Simulation summary

HSE predicts that LaTa7O19 (space group P-6c2) has a calculated band-gap energy of 4.72 eV.

r²SCAN+rVV10 predicts that AlSiP (space group Pmn2$_{1}$, no. 31) has a calculated band-gap energy of 1.15 eV.

r²SCANh predicts that ordered ZnSn$_{0.5}$Ge$_{0.5}$N$_{2}$ (space group Pmn2$_{1}$, no. 31) has a calculated band-gap energy of 1.80 eV.

When In0.5Ga1.5O3 (alloy, monoclinic beta-Ga2O3 type (dominant), C2/m) is measured, the band gap is 4.55 eV (film). DD-r²SCANH with spin-orbit coupling gives ordered In$_{0.5}$Ga$_{1.5}$O$_{3}$ (space group Cm, no. 8) a calculated band-gap energy of 4.53 eV.

HSE predicts that CuHgCdInS$_{4}$ (space group I$\bar{4}$, no. 82) has a calculated band-gap energy of 1.10 eV.

r²SCAN predicts that YBi$_{6}$S$_{4}$ (space group R$\bar{3}$m, no. 166) has a calculated band-gap energy of 0.00 eV.

r²SCAN gives HfIr$_{3}$H (space group Pm$\bar{3}$m, no. 221) a calculated band-gap energy of 0.00 eV.

HSE gives Na$_{2}$Ca$_{3}$Br$_{6}$Cl$_{2}$ (space group R$\bar{3}$m, no. 166) a calculated band-gap energy of 5.90 eV.

HSE gives Na$_{2}$MgSn (space group P6$_{3}$/mmc, no. 194) a calculated band-gap energy of 0.27 eV.

HSE predicts that rhombohedral CsGeCl$_{3}$ (space group R3m, no. 160) has a calculated band-gap energy of 2.43 eV.

GGA-PBEsol gives ScZr$_{4}$Ru$_{3}$ (space group P4/mmm, no. 123) a calculated band-gap energy of 0.00 eV.

HSE predicts that LuBeCrO4 (space group Pnma) has a calculated band-gap energy of 5.04 eV.

HSE gives CaPrMgFeO$_{6}$ (space group P2$_{1}$, no. 4) (remark: 4f levels left out) a calculated band-gap energy of 2.52 eV.

HSE predicts that ZnAlAsSe (space group Pmm2, no. 25) has a calculated band-gap energy of 1.93 eV.

HSE gives Se$_{2}$S (space group P2$_{1}$/c, no. 14) a calculated band-gap energy of 2.27 eV.

HSE predicts that Y$_{2}$O$_{2}$Se (space group P6$_{3}$/mmc, no. 194) has a calculated band-gap energy of 3.11 eV.

r²SCAN predicts that CaSO$_{4}$ (space group I4$_{1}$/amd, no. 141) has a calculated band-gap energy of 6.79 eV.

When NaRhO2 (R-3m) is measured, the band gap is 1.8 eV (298 K, UV-vis diffuse reflectance). HSE gives O3-NaRhO$_{2}$ (space group R$\bar{3}$m, no. 166) a calculated band-gap energy of 3.22 eV.

DD-r²SCANH with spin-orbit coupling gives ordered Sr$_{0.25}$Ca$_{0.75}$SbS$_{2}$F (space group P1, no. 1) a calculated band-gap energy of 1.90 eV.

HSE predicts that LiAl$_{3}$N$_{2}$O$_{2}$F$_{12}$ (space group R$\bar{3}$m, no. 166) has a calculated band-gap energy of 4.60 eV.

HSE predicts that Al3CrS6 (space group R3) has a calculated band-gap energy of 2.92 eV.

HSE predicts that Hf2ZrN4 (space group Cmcm) has a calculated band-gap energy of 0.75 eV.

r²SCAN predicts that Sc$_{3}$RuC$_{4}$ (space group Immm, no. 71) (nonmagnetic calculation) has a calculated band-gap energy of 0.00 eV.

In the lab, Be2SiO4 (R-3) shows a band gap of 8.5 eV (single crystal, 300 K, estimate from VUV reflection and luminescence excitation spectra). HSE predicts that Be2SiO4 (space group R-3) has a calculated band-gap energy of 7.88 eV.

HSE gives Tl$_{2}$SrTe$_{2}$ (space group P4/nmm, no. 129) a calculated band-gap energy of 0.37 eV.

GW (G0W0@r²SCAN) gives CdGa4ON4 (space group R3m) (start: r²SCAN) a calculated band-gap energy of 1.80 eV.

Measurements on V2O5 (Pmmn) find an optical gap of 2.31 eV (powder, diffuse reflectance). HSE gives high-pressure δ-V$_{2}$O$_{5}$ a calculated band-gap energy of 2.64 eV.

r²SCAN gives Ir$_{4}$BeSi$_{2}$ (space group P4/mmm, no. 123) a calculated band-gap energy of 0.00 eV.

HSE predicts that BiAs3O6 (space group P4332) has a calculated band-gap energy of 4.68 eV.

r²SCAN gives Hf$_{2}$N (space group Fd$\bar{3}$m, no. 227) a calculated band-gap energy of 0.00 eV.

HSE gives Zr$_{3}$Pt$_{3}$Sb$_{4}$ (space group I$\bar{4}$3d, no. 220) a calculated band-gap energy of 1.10 eV.

HSE gives Ba$_{3}$WN$_{4}$ (space group I$\bar{4}$3m, no. 217) a calculated band-gap energy of 2.80 eV.